Calculated properties

ordered ZnS0.5Te0.5(11-20) in R3m, rhombohedral, film 4.0 angstroms in thickness by HSE06@PBE → calculated smallest direct gap 3.603 eV
beta-germanium(IV) nitride(0001), film 7.8 angstroms in thickness by PBE+D3 → calculated band gap 0.66 eV
W3S4Se2 in Cm, monoclinic by optB88-vdW → mean electron mass 0.58 m_e
Fe2PtNi in C2/m, (010) surface, 4.0 Å film by PBE → work function 4.61 eV
ordered Ta0.5Nb0.5Tc(110) in Fm-3m, cubic, film 6.8 angstroms in thickness by LDA (VWN) (remark: doubtful) → density of states within about 0.2 eV of the Fermi level 0.896 states/eV per atom
Ir7Sc4Si6 in Im-3m, cubic, neutral scandium on the silicon site, 34-atom host supercell, chemical potentials taken from the elemental phases by r2SCAN → defect formation energy 1.24 eV
B2 AgSc(110) in Pm-3m, cubic, film 7.3 angstroms in thickness by LDA → work function 3.78 eV
CaC2-type lanthanum carbide(110), film 11.2 angstroms in thickness by PBE → work function 2.41 eV
yttrium monoaluminate (YAlO3) in R-3c, rhombohedral, (11-20) face, film 5.3 angstroms in thickness by PBEsol (remark: doubtful: it includes the strain energy of another functional's geometry) → surface energy 1.49 J/m2
B11 AgZr(001) in P4/nmm, tetragonal, film 19.6 angstroms in thickness by r2SCAN → work function 4.03 eV
WMoAl10 in P312, Pb substituting for Al (site 3 of 5), 1 in 30 by PBE (remark: doubtful: it includes the strain energy of another functional's geometry) → substitution energy 2.58 eV
Mo2W in C2/m, monoclinic, substitutional niobium on the molybdenum site (next to 4 Mo and 4 W), 1/24 substitution by PBEsol → lattice constant a 9.423 Å, lattice constant b 4.437 Å, lattice constant c 5.440 Å, mean distance from the doped site to its 8 nearest neighbours 2.734 Å, change in volume per atom 0.361 %
Ca3CO in Pm-3m, cubic by LDA → volume 17.3 Å³/atom
tungsten disulphide (WS2), substitutional vanadium on the tungsten site in a sheet, in-plane strain ε_xx = ε_yy = +0.5%, 8.33% V by PBEsol → work function 5.71 eV
cubic dirubidium selenide(110), film 17.2 angstroms in thickness by r²SCAN+D3(BJ)-ATM → electron affinity 1.47 eV
AuCuGe2 in P-3m1, (10-10) surface, 13.7 Å film by PBE → surface energy 0.61 J/m2
ordered Ge0.5Si2.5N4 in Pm, monoclinic, neutral silicon vacancy (site 2 of 5), 28 atoms per supercell by HSE06 → calculated widest gap near the Fermi level 2.651 eV, calculated gap between filled and empty levels 0.839 eV, largest spin moment on one atom 0.633 μB
PtHfSi in Pnma, orthorhombic, neutral platinum vacancy, 24-atom host supercell, chemical potentials taken from the elemental phases by r2SCAN → defect formation energy 3.06 eV
ordered Ta0.2Nb0.8Ru in C2/m, monoclinic by r2SCAN → shortest distance between two atoms 2.595 Å
wurtzite MgTe in P63mc, (10-10) surface, 11.9 Å film by LDA → ionization energy 6.12 eV
PtAu5 in C2/m, (100) surface, 14.2 Å film by PBE → surface energy 0.79 J/m2
Sn3Zr2HfN8 in C2/m, monoclinic by PET-OMat-S (machine-learned potential) → bulk modulus 171 GPa
cadmium(II) telluride (CdTe) by bond-order (force field) → volume 34.1 Å³/atom; vs measured: volume 34.01 Å³/atom (diffraction)
nitrate of soda (NaNO3) in C2/c, monoclinic, substitutional phosphorus on the nitrogen site, 1/6 substitution by HSE06@PBE → calculated widest gap near the Fermi level 5.156 eV, calculated gap between filled and empty levels 5.156 eV